Crystal; Space group; Method; Magnetic moment per atom [μB/atom]; measured
RhPdLi2F8; Cmmm; r2SCAN; 0.08; -
CuSe6Br2; P-1; r2SCAN+rVV10; 0.00; -
Pu3AlRb2O12; R-3m; r2SCAN; 0.28; -
LaCr4Am3O12; Pm; r2SCAN+U; 0.90; -
PuCrCsCl6; C2; r2SCAN+U+rVV10; 0.00; -
AlFePt2; P4/mmm; r2SCAN; 0.00; -
tokyoite (Ba2MnV2O9H); -; r2SCAN+U; 0.27; -
Al2CoMn; P4/mmm; r2SCAN; 0.50; -
K2CoWO10P2; P41212; r2SCAN+U; 0.00; -
Be2EuP2; P-3m1; r2SCAN; 1.40; -
CrCe6Si2S14; P1; r2SCAN; 0.43; -
PtPdF6; P21/c; r2SCAN; 0.25; PtPdF6 (LiSbF6 type, R-3): saturation moment per atom = 0.212 μB (4.2 K, magnetization vs 1/H)
CuNiTeO6; P42nm; r2SCAN+U; 0.11; -
Rb2CoTe2; Ibam; r2SCAN+rVV10; 0.00; -
Eu2Si2O7; Pnma; r2SCAN; 1.09; -
Ga4Pt3MnSr2; P-4m2; r2SCAN; 0.00; -
RbCrP2O8; P-3; r2SCAN+U; 0.08; -
PuSr2S4; Pbam; r2SCAN+rVV10; 0.57; -
B2 ThAs; -; r2SCAN; 0.30; -
Mn2Sb3; R-3c; r2SCAN; 0.00; -
MnCaTeO6; P312; r2SCAN+U; 0.00; -
VMn3Se8; R-3m; r2SCAN+rVV10; 0.84; -
Mn17Si2C4; P21/m; r2SCAN; 0.00; -
EuLiO2; Pnma; r2SCAN; 1.50; -
Ni7Sc2; P63/mmc; r2SCAN; 0.20; -
Pd3Fe; Imm2; r2SCAN; 1.07; Pd3Fe (Pm-3m): saturation moment per atom = 1.1 μB (magnetic induction)
double perovskite WCoCa2O6; -; r2SCAN+U; 0.00; -
RbNaCu2F6; Pmmm; r2SCAN+U; 0.00; -
Pt3YO6; Cmmm; r2SCAN; 0.03; -
ScAgTlBr6; C2; r2SCAN+rVV10; 0.00; -
W4Zn3CuO16; P2; r2SCAN+U; 0.04; -
PdCoLaAs2; P4/nmm; r2SCAN; 0.00; -